First-principles data

Compound; Symmetry; Case; expt.; Theory; Calculated smallest direct gap [eV]
Sr2HfSnO6; C2/m; -; -; PBEsol0; 6.593
ilmenite-type MgGeO3; R-3; -; MgGeO3 (Pbca): optical gap 5.68 eV (polycrystal, 295 K, diffuse reflectance); ωB97X; 11.32
Sr4B2O6BrCl; P3m1; -; -; DD-r²SCANH; 6.410
AcHgO6I; P312; +3% isotropic strain within the (0001) plane; -; DFT-HSE06; 2.947
ScSbF6; C2/m; -; -; DFT-PBEsol; 4.307
CsI2; C2/m; -2% isotropic strain within the (100) plane; -; DFT-HSE06; 2.314
C40 CrSi2; P6222; under an applied pressure of 15 GPa; CrSi2 (P6222) at ambient pressure: smallest direct gap 0.67 eV (optical absorption); GW (G₀W₀@r²SCAN); 0.902
LuBiO4; C2/c; -; -; WC; 0.825